HfTiSe₄ (space group I4₁/amd), (110)-oriented surface, 9.3 Å thick film; GGA-PBEsol; mean distance to the closest neighbouring atom 2.432 Å; distance between the top and bottom atomic planes of the slab 8.940 Å; smallest interatomic separation 2.333 Å
MgO (space group Fm3̄m); GGA-PBEsol; V/N 9.5 Å^3/atom [lab value: volume 9.34 Å³/atom (diffraction)]
ZrGeO4, (001) film, about 10 Å thick, with S for the outermost O; PBE0@PBE; computed band gap 3.04 eV
fluorite-type CoSi₂ (space group Fm3̄m), (111)-oriented surface, 12.3 Å thick film; GGA-PBEsol; surface energy per unit area 1.74 J/m2
Hf₂ZrN₂ (space group R3̄m), Zr-site Ti (Ti_Zr), with 14.3% titanium; GGA-PBE; DOS near E_F (about ±0.4 eV) 0.442 states/eV per atom
Nb4CN (space group P21/m); r2SCAN+rVV10 (remark: doubtful: it includes the strain energy of another functional's geometry); enthalpy of formation -0.81 eV atom⁻¹
Ni₂AuAg (space group C2/m); PET-OMat-S (machine-learned potential); frequency of the lowest Γ-point optical mode (negative values denote imaginary frequencies) 106.5 cm⁻¹
gahnite (Al₂ZnO₄); r2SCANh; computed band gap 5.45 eV